Relaxed structures from a DFT study of interstitial Pd in Ga2O3 (R-3c)

They can include metastable forms and reference structures, such as a clean host or a free molecule. Learned potentials proposed many of the starting structures, and made any amorphous part.

A periodic cell (Ga76O114Pd), relaxed in r2SCAN:
191
Lattice="7.4783 10.0743 4.4812 12.4638 -1.4392 -4.4812 -4.9855 11.5135 -4.4812" pbc="T T T"
O 8.233 8.505 -7.841
O 5.74 10.201 -7.834
O 8.469 11.488 -7.844
Ga 7.475 10.07 -7.011
Ga 10.02 14.297 -6.783
Ga 7.471 7.205 -6.424
Ga 4.981 11.513 -6.424
Ga 9.978 11.469 -6.42
O 9.216 4.451 -5.606
O 6.501 5.756 -5.601
O 11.42 5.849 -5.628
O 4.237 7.072 -5.608
O 9.189 7.075 -5.594
O 1.741 8.789 -5.632
O 6.714 8.768 -5.598
O 11.707 8.774 -5.608
O 4.004 10.078 -5.6
O 8.985 10.057 -5.598
O 1.736 11.391 -5.611
O 6.727 11.389 -5.607
O 11.719 11.376 -5.592
O 4.224 13.079 -5.603
O 9.225 15.685 -5.559
O 9.28 13.007 -5.472
O 6.459 14.401 -5.55
O 11.522 14.397 -5.534
Ga 12.329 4.4 -4.906
Ga 7.481 4.31 -4.78
Ga -0.012 8.646 -4.828
Ga 4.981 8.639 -4.775
Ga 9.972 8.628 -4.778
Ga 12.488 12.934 -4.758
Ga 2.496 12.952 -4.779
Ga 7.479 12.953 -4.779
Ga 9.982 17.27 -4.773
Ga 12.429 1.406 -4.168
Ga 5.001 5.754 -4.202
Ga 9.934 5.777 -4.178
Ga -2.499 10.081 -4.195
Ga 2.488 10.085 -4.202
Ga 7.471 10.07 -4.182
Ga 12.463 10.067 -4.191
Ga 4.988 14.385 -4.183
Ga 12.469 18.711 -4.176
Ga 9.979 14.382 -4.08
O 0.734 7.426 -3.494
O 8.451 -0.007 -3.365
O 10.689 1.295 -3.359
O 8.238 3.01 -3.367
O 5.977 4.314 -3.376
O 10.955 4.32 -3.397
O 3.256 5.625 -3.442
O 8.218 5.633 -3.36
O 13.195 5.645 -3.352
O 5.726 7.322 -3.351
O 10.715 7.329 -3.358
O 3.466 8.642 -3.364
O 8.45 8.632 -3.357
O 13.445 8.636 -3.36
O -1.53 8.655 -3.379
O 5.733 9.936 -3.361
O 10.725 9.936 -3.367
O 0.756 9.978 -3.372
O -1.731 11.636 -3.362
O 3.25 11.643 -3.362
O 8.219 11.629 -3.354
O 13.23 11.632 -3.361
O 5.965 12.94 -3.357
O 0.991 12.964 -3.366
O 3.259 14.26 -3.361
O 13.245 14.255 -3.355
O 5.733 15.961 -3.364
O 15.715 15.963 -3.361
O 8.464 17.269 -3.367
O 13.455 17.27 -3.355
O 10.729 18.581 -3.361
O 10.976 12.938 -3.331
O -1.704 14.229 -3.313
O 8.226 14.259 -3.343
O 10.741 15.965 -3.342
O 13.106 2.752 -3.004
Ga -2.5 7.215 -2.553
Ga 2.469 7.213 -2.599
Ga 9.962 11.495 -2.552
Ga 5.018 2.872 -2.532
Ga 9.971 2.882 -2.534
Ga 7.466 7.202 -2.528
Ga 12.451 7.203 -2.525
Ga 0.009 11.531 -2.54
Ga 4.984 11.505 -2.538
Ga 14.963 11.511 -2.536
Ga 2.507 15.825 -2.537
Ga 7.463 15.841 -2.536
Ga 12.484 15.825 -2.539
Ga 9.965 20.152 -2.547
Ga 2.506 4.263 -2.198
Ga 4.988 0.007 -1.954
Ga 0.008 8.671 -1.995
Ga 17.436 12.946 -1.953
Ga 2.502 12.959 -1.953
Ga 4.981 17.267 -1.953
Ga 9.98 17.288 -1.95
Ga 7.478 4.324 -1.947
Ga 12.467 4.295 -1.949
Ga 4.966 8.617 -1.939
Ga 9.964 8.627 -1.948
Ga 14.957 8.641 -1.94
Ga 7.462 12.945 -1.947
Ga 12.474 12.928 -1.943
Ga 0.047 17.284 -1.899
O 1.354 5.946 -1.727
O 1.501 2.807 -1.178
O 4.28 4.186 -1.151
O 9.225 12.795 -1.168
O 11.725 14.513 -1.151
O 4.233 1.57 -1.119
O 6.516 2.874 -1.127
O -0.781 4.162 -1.106
O 9.212 4.192 -1.136
O 6.722 5.892 -1.118
O 11.71 5.87 -1.125
O 16.721 5.904 -1.082
O 3.951 7.171 -1.11
O 8.991 7.19 -1.12
O 13.985 7.191 -1.123
O 1.728 8.514 -1.112
O 6.71 8.505 -1.124
O 11.706 8.495 -1.126
O 16.695 8.508 -1.117
O 4.225 10.195 -1.121
O 9.212 10.191 -1.125
O 14.201 10.201 -1.121
O 1.515 11.527 -1.124
O 6.492 11.506 -1.117
O 11.489 11.489 -1.13
O 16.461 11.508 -1.123
O 4.232 12.82 -1.12
O 14.206 12.815 -1.122
O 1.748 14.52 -1.117
O 6.717 14.524 -1.134
O 4.012 15.827 -1.114
O 8.989 15.844 -1.147
O 1.765 17.143 -1.109
O 6.711 17.137 -1.147
O 4.232 18.838 -1.129
O 6.497 20.159 -1.138
Ga 9.972 14.383 -0.418
Ga 2.496 1.427 -0.293
Ga 9.977 5.747 -0.297
Ga 5 5.769 -0.265
Ga 2.485 10.101 -0.305
Ga 7.473 10.068 -0.297
Ga 12.467 10.064 -0.298
Ga 17.436 10.067 -0.292
Ga 4.999 14.39 -0.299
Ga 2.508 18.719 -0.288
Pd 2.034 4.978 -0.03
Ga 4.994 2.888 0.289
Ga 7.499 7.196 0.293
Ga 12.466 7.186 0.291
Ga 4.984 11.512 0.291
Ga 9.972 11.494 0.27
Ga 14.961 11.51 0.296
Ga 2.508 15.829 0.295
Ga 7.5 15.836 0.306
Ga 2.507 7.302 0.366
O 8.449 14.275 0.962
O 5.766 4.442 1.123
O 8.468 5.75 1.119
O 5.796 7.095 1.135
O 10.729 7.066 1.11
O 3.278 8.814 1.141
O 8.244 8.767 1.114
O 13.215 8.763 1.108
O 5.971 10.081 1.123
O 10.955 10.073 1.114
O 3.248 11.391 1.114
O 8.237 11.367 1.103
O 13.227 11.379 1.117
O 5.738 13.079 1.119
O 10.776 13.058 1.058
O 3.485 14.391 1.122
O 5.766 15.707 1.135
O 3.625 5.872 1.259
Ga 9.976 8.633 1.936
Ga 7.469 12.927 1.938
Ga 5.016 8.641 1.964
Ga 7.49 10.075 2.531
O 6.513 8.645 3.371
O 9.222 9.934 3.357
O 6.709 11.631 3.365

A periodic cell (Ga76O114Pd, charge +1, atomic moments summing to 1 μB), relaxed in r2SCAN:
191
Lattice="7.4783 10.0743 4.4812 12.4638 -1.4392 -4.4812 -4.9855 11.5135 -4.4812" pbc="T T T"
O 8.235 8.503 -7.839
O 5.741 10.176 -7.842
O 8.479 11.493 -7.847
Ga 7.484 10.071 -7.013
Ga 7.473 7.202 -6.427
Ga 4.992 11.478 -6.42
Ga 9.977 11.518 -6.426
O 9.131 4.507 -5.642
O 6.478 5.777 -5.597
O 11.469 5.754 -5.603
O 4.224 7.07 -5.605
O 9.217 7.094 -5.6
O 1.737 8.767 -5.604
O 6.721 8.769 -5.602
O 11.711 8.765 -5.601
O 4.002 10.064 -5.602
O 8.989 10.085 -5.602
O 1.736 11.383 -5.603
O 6.723 11.382 -5.594
O 11.709 11.384 -5.594
O 9.205 13.088 -5.615
O 11.477 14.39 -5.598
O 9.208 15.699 -5.613
O 4.234 13.025 -5.514
O 6.488 14.42 -5.544
Ga 12.525 4.349 -4.815
Ga 0.004 8.643 -4.778
Ga 4.986 8.632 -4.775
Ga 9.976 8.666 -4.777
Ga 7.484 12.947 -4.77
Ga 12.465 12.956 -4.774
Ga 9.97 17.265 -4.783
Ga 7.406 4.346 -4.737
Ga 2.465 12.94 -4.746
Pd 9.975 2.877 -4.48
Ga 12.535 1.409 -4.227
Ga 4.959 5.78 -4.188
Ga 9.954 5.832 -4.179
Ga -2.495 10.078 -4.187
Ga 2.489 10.068 -4.187
Ga 7.479 10.068 -4.185
Ga 12.467 10.076 -4.182
Ga 9.975 14.388 -4.192
Ga 12.461 18.677 -4.184
Ga 4.985 14.398 -4.019
O 8.472 0.003 -3.359
O 13.199 3.016 -3.388
O 3.243 5.639 -3.368
O 13.23 5.633 -3.37
O 0.757 7.327 -3.359
O 5.742 7.332 -3.359
O 10.736 7.357 -3.357
O -1.508 8.646 -3.362
O 3.476 8.637 -3.361
O 8.46 8.635 -3.36
O 13.448 8.639 -3.355
O 0.756 9.943 -3.361
O 5.741 9.94 -3.366
O 10.731 9.953 -3.364
O -1.731 11.639 -3.358
O 3.234 11.632 -3.352
O 8.238 11.641 -3.368
O 13.227 11.643 -3.352
O 10.96 12.953 -3.366
O -1.741 14.265 -3.351
O 8.24 14.257 -3.37
O 10.728 15.959 -3.37
O 15.713 15.964 -3.367
O 8.467 17.273 -3.373
O 13.447 17.259 -3.359
O 10.725 18.579 -3.363
O 10.812 1.247 -3.319
O 5.916 4.346 -3.345
O 10.943 4.414 -3.296
O 8.224 5.614 -3.349
O 0.972 12.947 -3.34
O 5.972 12.938 -3.335
O 3.232 14.262 -3.324
O 13.231 14.256 -3.349
O 5.753 15.978 -3.329
O 8.029 2.957 -3.16
Ga 4.972 2.877 -2.515
Ga 14.946 2.884 -2.54
Ga -2.498 7.233 -2.541
Ga 2.498 7.205 -2.538
Ga 7.475 7.2 -2.532
Ga 12.469 7.2 -2.531
Ga -0.003 11.504 -2.528
Ga 4.975 11.489 -2.543
Ga 9.978 11.518 -2.543
Ga 14.954 11.5 -2.53
Ga 7.508 15.838 -2.545
Ga 12.458 15.825 -2.536
Ga 2.473 15.854 -2.532
Ga 9.971 20.146 -2.534
Ga 9.879 2.885 -2.182
Ga 2.505 4.321 -1.963
Ga 12.464 4.329 -1.951
Ga 0.001 8.639 -1.95
Ga 9.977 17.28 -1.957
Ga 4.981 -0.008 -1.941
Ga 7.402 4.329 -1.894
Ga 4.992 8.629 -1.947
Ga 9.969 8.641 -1.945
Ga 14.951 8.633 -1.947
Ga 2.467 12.943 -1.935
Ga 7.497 12.929 -1.95
Ga 12.475 12.945 -1.945
Ga -0.006 17.266 -1.936
Ga 4.999 17.296 -1.939
O -0.552 4.24 -1.323
O 16.476 11.417 -1.183
O 4.222 12.806 -1.152
O 6.741 14.521 -1.157
O 4.235 1.557 -1.112
O 1.561 2.85 -1.136
O 6.455 2.878 -1.051
O 4.222 4.191 -1.112
O 1.782 5.901 -1.132
O 6.702 5.903 -1.106
O 11.704 5.887 -1.11
O 16.692 5.878 -1.117
O 4.01 7.207 -1.114
O 8.986 7.197 -1.125
O 13.974 7.191 -1.125
O 1.734 8.509 -1.122
O 6.725 8.505 -1.12
O 11.704 8.498 -1.119
O 16.685 8.472 -1.124
O 4.229 10.197 -1.122
O 9.22 10.204 -1.126
O 14.189 10.197 -1.109
O 1.507 11.508 -1.108
O 6.502 11.496 -1.134
O 11.489 11.51 -1.125
O 9.228 12.815 -1.134
O 14.22 12.814 -1.095
O 1.735 14.526 -1.113
O 11.712 14.517 -1.132
O 4 15.847 -1.146
O 9.001 15.837 -1.141
O 1.734 17.144 -1.112
O 6.739 17.151 -1.129
O 4.231 18.844 -1.115
O 6.494 20.147 -1.12
O 9.147 4.206 -1.015
Ga 4.987 14.388 -0.463
Ga 2.518 1.414 -0.294
Ga 4.968 5.761 -0.283
Ga 9.971 5.786 -0.275
Ga 17.466 9.997 -0.3
Ga 2.49 10.07 -0.293
Ga 7.487 10.068 -0.303
Ga 12.445 10.059 -0.295
Ga 9.983 14.39 -0.315
Ga 2.494 18.718 -0.294
Ga 4.974 2.88 0.315
Ga 2.509 7.21 0.297
Ga 7.471 7.199 0.302
Ga 12.469 7.198 0.296
Ga 4.987 11.485 0.274
Ga 9.989 11.511 0.285
Ga 14.892 11.483 0.334
Ga 2.489 15.839 0.29
Ga 7.507 15.843 0.267
O 5.807 13.065 1.015
O 5.736 15.757 1.033
O 5.728 4.455 1.135
O 3.468 5.761 1.126
O 8.457 5.773 1.133
O 5.738 7.066 1.127
O 10.729 7.073 1.123
O 3.253 8.77 1.121
O 8.231 8.764 1.119
O 13.223 8.762 1.122
O 5.971 10.073 1.124
O 10.945 10.064 1.115
O 3.254 11.382 1.112
O 8.254 11.368 1.105
O 13.173 11.371 1.134
O 10.734 13.081 1.114
O 3.481 14.363 1.061
O 8.502 14.391 1.052
Ga 4.99 8.63 1.946
Ga 9.964 8.641 1.946
Ga 7.552 12.942 1.894
Ga 5.07 14.385 2.183
Ga 7.482 10.071 2.529
O 6.731 11.655 3.348
O 6.498 8.636 3.361
O 9.214 9.938 3.358

A periodic cell (Ga76O114Pd, charge +3, atomic moments summing to 0.9 μB), relaxed in r2SCAN:
191
Lattice="7.4783 10.0743 4.4812 12.4638 -1.4392 -4.4812 -4.9855 11.5135 -4.4812" pbc="T T T"
O 8.24 8.498 -7.837
O 5.744 10.222 -7.839
O 8.473 11.494 -7.841
Ga 7.488 10.067 -7.007
Ga 7.466 7.206 -6.434
Ga 4.96 11.447 -6.383
Ga 9.978 11.52 -6.425
O 9.156 4.346 -5.587
O 11.445 5.749 -5.601
O 6.483 5.776 -5.602
O 9.212 7.049 -5.606
O 4.23 7.06 -5.602
O 1.737 8.761 -5.606
O 6.715 8.774 -5.605
O 11.7 8.762 -5.603
O 3.99 10.041 -5.595
O 8.979 10.085 -5.603
O 1.742 11.38 -5.616
O 6.71 11.412 -5.63
O 11.708 11.383 -5.603
O 9.205 13.091 -5.621
O 11.482 14.393 -5.6
O 9.234 15.702 -5.604
O 4.243 13.007 -5.504
O 6.52 14.435 -5.525
Ga 7.366 4.345 -4.758
Ga 12.548 4.383 -4.819
Ga 0.006 8.647 -4.785
Ga 4.983 8.617 -4.763
Ga 9.967 8.664 -4.784
Ga 7.495 12.941 -4.757
Ga 12.457 12.956 -4.78
Ga 9.982 17.273 -4.774
Ga 2.461 12.933 -4.743
Pd 9.971 2.878 -4.481
Ga 12.576 1.412 -4.203
Ga 4.955 5.77 -4.181
Ga 9.941 5.866 -4.178
Ga -2.494 10.093 -4.2
Ga 2.486 10.062 -4.181
Ga 7.476 10.059 -4.182
Ga 12.454 10.073 -4.192
Ga 9.98 14.39 -4.184
Ga 12.468 18.68 -4.179
Ga 4.985 14.398 -3.953
O 8.496 0.01 -3.363
O 10.786 1.412 -3.375
O 13.192 3.037 -3.383
O 5.954 4.316 -3.351
O 10.835 4.316 -3.361
O 3.237 5.628 -3.364
O 8.221 5.595 -3.365
O 13.195 5.618 -3.371
O 5.739 7.319 -3.358
O 10.74 7.351 -3.358
O 3.475 8.634 -3.354
O 8.461 8.616 -3.375
O 13.451 8.647 -3.353
O -1.498 8.668 -3.371
O 0.755 9.947 -3.361
O 5.74 9.937 -3.371
O 10.723 9.942 -3.367
O -1.737 11.648 -3.361
O 3.231 11.631 -3.353
O 8.233 11.633 -3.373
O 13.201 11.643 -3.36
O 0.97 12.954 -3.355
O 10.953 12.95 -3.364
O -1.752 14.27 -3.367
O 8.244 14.253 -3.363
O 10.728 15.961 -3.362
O 8.468 17.273 -3.377
O 13.455 17.259 -3.359
O 10.735 18.582 -3.362
O 0.751 7.328 -3.348
O 5.975 12.934 -3.33
O 3.226 14.261 -3.322
O 13.23 14.253 -3.343
O 15.724 15.933 -3.333
O 5.757 15.983 -3.325
O 8.188 2.922 -3.25
Ga -2.467 7.264 -2.58
Ga 14.907 11.512 -2.558
Ga 4.964 2.876 -2.515
Ga 14.962 2.885 -2.535
Ga 2.496 7.206 -2.537
Ga 7.47 7.198 -2.529
Ga 12.47 7.207 -2.528
Ga -0.008 11.509 -2.536
Ga 4.972 11.48 -2.543
Ga 9.976 11.509 -2.546
Ga 7.517 15.836 -2.545
Ga 12.456 15.823 -2.538
Ga 2.47 15.858 -2.539
Ga 9.967 20.136 -2.533
Ga 9.922 2.878 -2.092
Ga 2.513 4.322 -1.962
Ga 0.004 8.648 -1.954
Ga 14.951 8.629 -1.951
Ga 4.982 -0.01 -1.943
Ga 7.422 4.345 -1.901
Ga 12.511 4.32 -1.923
Ga 4.985 8.626 -1.938
Ga 9.964 8.64 -1.945
Ga 2.457 12.944 -1.935
Ga 7.5 12.924 -1.942
Ga 12.458 12.946 -1.949
Ga -0.005 17.274 -1.935
Ga 5.001 17.302 -1.937
Ga 9.981 17.272 -1.948
O -0.709 4.274 -1.23
O 11.685 5.861 -1.151
O 4.217 12.8 -1.156
O 6.746 14.522 -1.158
O 3.996 15.849 -1.151
O 4.24 1.567 -1.116
O 1.524 2.878 -1.128
O 6.497 2.871 -1.107
O 4.234 4.19 -1.118
O 1.779 5.893 -1.132
O 6.705 5.905 -1.111
O 16.698 5.889 -1.117
O 4.002 7.202 -1.113
O 8.986 7.19 -1.135
O 13.971 7.186 -1.128
O 1.722 8.498 -1.107
O 6.722 8.504 -1.121
O 11.706 8.49 -1.123
O 16.682 8.481 -1.124
O 4.221 10.197 -1.112
O 9.217 10.204 -1.13
O 14.224 10.215 -1.109
O 1.505 11.508 -1.106
O 6.497 11.493 -1.133
O 11.491 11.505 -1.126
O 16.584 11.516 -1.119
O 9.225 12.814 -1.123
O 14.227 12.795 -1.099
O 1.728 14.529 -1.119
O 11.721 14.513 -1.115
O 9.002 15.829 -1.126
O 1.738 17.15 -1.108
O 6.741 17.151 -1.129
O 4.231 18.847 -1.111
O 6.494 20.149 -1.129
O 9.142 4.204 -1.009
Ga 4.986 14.386 -0.524
Ga 2.522 1.422 -0.3
Ga 4.971 5.766 -0.281
Ga 9.972 5.788 -0.269
Ga 17.479 9.968 -0.304
Ga 2.482 10.07 -0.294
Ga 7.486 10.065 -0.303
Ga 12.442 10.056 -0.303
Ga 9.981 14.383 -0.305
Ga 2.495 18.724 -0.298
Ga 4.974 2.886 0.307
Ga 2.512 7.214 0.303
Ga 7.472 7.202 0.303
Ga 12.475 7.199 0.295
Ga 4.988 11.481 0.268
Ga 9.986 11.506 0.282
Ga 14.87 11.451 0.339
Ga 2.477 15.843 0.276
Ga 7.511 15.848 0.263
O 5.816 13.066 1.011
O 3.452 14.349 1.045
O 5.729 15.776 1.023
O 5.731 4.455 1.123
O 3.466 5.766 1.126
O 8.461 5.774 1.132
O 5.74 7.065 1.13
O 10.735 7.073 1.112
O 3.25 8.78 1.124
O 8.234 8.764 1.12
O 13.233 8.773 1.106
O 5.971 10.079 1.133
O 10.953 10.068 1.113
O 8.252 11.364 1.11
O 13.176 11.378 1.133
O 10.721 13.081 1.12
O 8.459 14.398 1.109
O 3.273 11.41 1.151
Ga 4.993 8.631 1.944
Ga 9.97 8.644 1.937
Ga 7.536 12.922 1.903
Ga 5.035 14.394 2.095
Ga 7.486 10.072 2.526
O 6.497 8.654 3.374
O 9.216 9.95 3.357
O 6.736 11.674 3.365

A periodic cell (Ga32O48Pd, charge +4), relaxed in r2SCAN:
81
Lattice="-4.9855 -8.6352 0 -9.971 0 0 -4.9855 -2.8784 -8.9624" pbc="T T T"
Pd -14.943 -11.5 -8.941
Ga -9.958 -8.621 -8.637
Ga -14.966 -8.508 -8.63
Ga -12.538 -4.386 -8.632
Ga -7.353 -4.339 -8.63
O -14.117 -10.091 -7.818
O -8.952 -10.072 -7.82
O -16.686 -8.794 -7.842
O -11.715 -8.765 -7.817
O -14.173 -7.014 -7.827
O -9.206 -7.024 -7.817
O -6.458 -5.776 -7.829
O -11.429 -5.73 -7.844
O -14.226 -4.44 -7.828
O -9.148 -4.286 -7.819
O -11.595 -2.855 -7.821
O -6.741 -2.706 -7.84
Ga -12.464 -7.174 -7.009
Ga -7.451 -7.178 -7.011
Ga -4.971 -2.88 -7.009
Ga -9.954 -2.869 -6.512
Ga -12.402 -10.062 -6.373
Ga -17.455 -10.024 -6.375
Ga -9.981 -5.786 -6.373
Ga -14.943 -5.744 -6.378
O -10.675 -10.227 -5.626
O -13.246 -8.523 -5.631
O -8.209 -8.448 -5.627
O -15.932 -7.189 -5.583
O -10.985 -7.2 -5.625
O -13.196 -5.882 -5.583
O -8.224 -5.829 -5.632
O -5.727 -4.167 -5.582
O -13.386 -2.887 -5.631
O -15.772 -10.187 -5.461
O -10.683 -4.248 -5.464
O -8.397 -2.804 -5.46
Ga -9.956 -8.625 -4.996
Ga -14.944 -8.597 -4.736
Ga -12.471 -4.32 -4.735
Ga -7.441 -4.318 -4.735
Ga -12.472 -7.171 -4.184
Ga -7.441 -7.169 -4.186
Ga -4.969 -2.892 -4.184
Ga -9.956 -2.862 -3.923
O -11.513 -8.684 -3.459
O -9.23 -7.24 -3.457
O -4.14 -1.302 -3.459
O -6.526 -8.601 -3.29
O -14.186 -7.321 -3.338
O -11.689 -5.659 -3.29
O -6.717 -5.607 -3.337
O -8.929 -4.288 -3.296
O -3.98 -4.3 -3.338
O -11.703 -3.042 -3.294
O -6.667 -2.966 -3.288
O -9.237 -1.26 -3.293
Ga -9.932 -5.701 -2.548
Ga -4.97 -5.743 -2.541
Ga -2.455 -1.466 -2.548
Ga -7.509 -1.426 -2.547
Ga -9.955 -8.62 -2.408
Ga -14.943 -8.607 -1.911
Ga -12.462 -4.31 -1.91
Ga -7.452 -4.314 -1.911
O -13.173 -8.783 -1.081
O -8.321 -8.634 -1.1
O -10.768 -7.202 -1.101
O -5.689 -7.048 -1.092
O -8.485 -5.759 -1.078
O -13.457 -5.712 -1.092
O -10.708 -4.463 -1.104
O -5.742 -4.476 -1.093
O -8.201 -2.723 -1.104
O -3.228 -2.694 -1.079
O -10.964 -1.416 -1.102
O -5.799 -1.398 -1.103
Ga -12.563 -7.149 -0.292
Ga -7.378 -7.104 -0.289
Ga -4.948 -2.98 -0.294
Ga -9.958 -2.867 -0.284

A periodic cell (Ga76O114Pd, charge +1, atomic moments summing to 1 μB), relaxed in r2SCAN:
191
Lattice="7.4783 10.0743 4.4812 12.4638 -1.4392 -4.4812 -4.9855 11.5135 -4.4812" pbc="T T T"
O 8.224 8.525 -7.828
O 5.738 10.202 -7.841
O 8.457 11.519 -7.845
Ga 7.474 10.102 -7.015
Ga 7.471 7.279 -6.378
Ga 4.987 11.511 -6.428
Ga 9.961 11.505 -6.427
O 9.238 4.412 -5.59
O 11.492 5.762 -5.607
O 4.19 7.089 -5.591
O 9.221 7.057 -5.6
O 1.724 8.777 -5.606
O 6.698 8.813 -5.584
O 11.71 8.763 -5.601
O 3.998 10.078 -5.606
O 8.987 10.07 -5.596
O 1.735 11.376 -5.619
O 6.724 11.398 -5.609
O 11.698 11.369 -5.605
O 4.235 13.079 -5.608
O 9.211 13.079 -5.611
O 6.501 14.396 -5.614
O 11.471 14.384 -5.62
O 9.213 15.701 -5.609
O 6.494 5.953 -5.334
Ga 12.466 4.308 -4.782
Ga -0.003 8.643 -4.777
Ga 9.976 8.638 -4.772
Ga 4.968 8.65 -4.754
Ga 2.498 12.922 -4.792
Ga 12.422 12.935 -4.79
Ga 7.48 12.958 -4.785
Ga 9.971 17.267 -4.779
Ga 7.465 4.356 -4.46
Ga 12.456 1.433 -4.192
Ga 9.999 5.772 -4.183
Ga -2.502 10.082 -4.189
Ga 2.485 10.068 -4.194
Ga 7.473 10.077 -4.183
Ga 12.465 10.07 -4.19
Ga 5.011 14.387 -4.19
Ga 9.959 14.387 -4.199
Ga 12.476 18.7 -4.177
Ga 4.958 5.799 -4.125
O 15.833 16.041 -3.454
O 8.462 -0.003 -3.371
O 10.719 1.308 -3.373
O 13.213 3.004 -3.37
O 10.945 4.311 -3.371
O 13.213 5.624 -3.367
O 0.753 7.328 -3.359
O 10.736 7.332 -3.363
O 3.462 8.64 -3.358
O 8.456 8.632 -3.365
O 13.449 8.636 -3.361
O -1.489 8.664 -3.367
O 0.76 9.948 -3.36
O 10.729 9.938 -3.362
O 5.74 9.951 -3.359
O -1.743 11.642 -3.359
O 3.251 11.633 -3.379
O 8.228 11.64 -3.366
O 13.22 11.655 -3.368
O 0.977 12.93 -3.372
O 10.912 12.927 -3.37
O 5.979 12.952 -3.368
O 3.255 14.242 -3.399
O -1.744 14.251 -3.359
O 8.234 14.259 -3.369
O 13.036 14.299 -3.411
O 5.763 15.967 -3.379
O 10.675 15.968 -3.364
O 8.45 17.281 -3.361
O 10.732 18.578 -3.364
O 8.215 2.984 -3.308
O 5.94 4.344 -3.267
O 3.235 5.633 -3.348
O 8.293 5.632 -3.267
O 5.718 7.362 -3.288
O 13.461 17.243 -3.32
Ga 2.497 15.831 -2.719
Ga 14.963 11.451 -2.568
Ga 4.966 2.86 -2.52
Ga 9.981 2.871 -2.529
Ga 14.946 2.871 -2.545
Ga -2.417 7.222 -2.548
Ga 2.484 7.205 -2.526
Ga 7.478 7.216 -2.511
Ga 12.471 7.198 -2.539
Ga -0.005 11.508 -2.536
Ga 4.996 11.509 -2.549
Ga 9.949 11.491 -2.538
Ga 7.489 15.828 -2.543
Ga 12.364 15.884 -2.507
Ga 9.976 20.149 -2.546
Pd 14.842 14.537 -2.343
Ga 4.986 -0.01 -1.953
Ga 12.469 4.322 -1.957
Ga 2.5 12.909 -1.979
Ga 7.497 12.937 -1.956
Ga 12.39 12.937 -1.954
Ga 17.484 12.908 -1.983
Ga 5.02 17.285 -1.97
Ga 2.491 4.315 -1.94
Ga 0.021 8.65 -1.947
Ga 4.984 8.634 -1.926
Ga 9.978 8.633 -1.946
Ga 14.964 8.612 -1.946
Ga -0.002 17.259 -1.947
Ga 9.934 17.291 -1.945
Ga 7.474 4.311 -1.797
O 4.251 12.782 -1.176
O 1.686 14.477 -1.208
O 4.086 15.76 -1.238
O 1.777 17.118 -1.175
O 4.223 1.557 -1.125
O 1.515 2.868 -1.123
O 6.488 2.858 -1.092
O -0.746 4.176 -1.127
O 4.218 4.178 -1.111
O 9.229 4.185 -1.094
O 1.734 5.883 -1.119
O 6.717 5.895 -1.084
O 11.713 5.891 -1.135
O 16.709 5.867 -1.099
O 3.993 7.195 -1.108
O 8.995 7.209 -1.113
O 13.979 7.189 -1.122
O 1.739 8.503 -1.113
O 6.727 8.508 -1.1
O 11.714 8.502 -1.124
O 16.698 8.49 -1.118
O 4.233 10.19 -1.116
O 9.216 10.197 -1.125
O 14.206 10.197 -1.133
O 1.516 11.505 -1.116
O 6.512 11.502 -1.125
O 11.472 11.495 -1.122
O 16.456 11.513 -1.133
O 9.225 12.821 -1.119
O 14.145 12.822 -1.099
O 6.76 14.51 -1.132
O 11.72 14.544 -1.106
O 8.99 15.833 -1.118
O 6.729 17.138 -1.114
O 4.238 18.837 -1.138
O 6.495 20.151 -1.124
Ga 2.486 1.429 -0.293
Ga 4.961 5.757 -0.29
Ga 9.991 5.774 -0.306
Ga 2.499 10.064 -0.292
Ga 7.489 10.075 -0.289
Ga 12.468 10.068 -0.299
Ga 17.445 10.064 -0.298
Ga 5.058 14.315 -0.335
Ga 9.97 14.397 -0.29
Ga 2.507 18.701 -0.297
Ga 2.598 15.698 -0.087
Ga 4.966 2.849 0.296
Ga 2.487 7.186 0.301
Ga 7.476 7.219 0.304
Ga 12.469 7.201 0.288
Ga 5.001 11.484 0.283
Ga 9.975 11.51 0.291
Ga 14.957 11.496 0.286
Ga 7.49 15.829 0.296
O 3.564 14.189 0.969
O 5.724 4.436 1.094
O 3.471 5.749 1.125
O 8.476 5.77 1.091
O 5.743 7.055 1.135
O 10.735 7.073 1.114
O 3.248 8.742 1.131
O 8.239 8.767 1.132
O 13.227 8.769 1.108
O 5.974 10.056 1.129
O 10.958 10.073 1.116
O 3.267 11.336 1.114
O 8.251 11.367 1.123
O 13.222 11.389 1.115
O 5.799 13.04 1.104
O 10.73 13.083 1.113
O 8.468 14.389 1.123
O 5.742 15.686 1.112
Ga 9.976 8.642 1.945
Ga 7.51 12.931 1.946
Ga 4.984 8.622 1.953
Ga 7.474 10.063 2.541
O 6.501 8.616 3.377
O 9.21 9.938 3.367
O 6.721 11.63 3.365
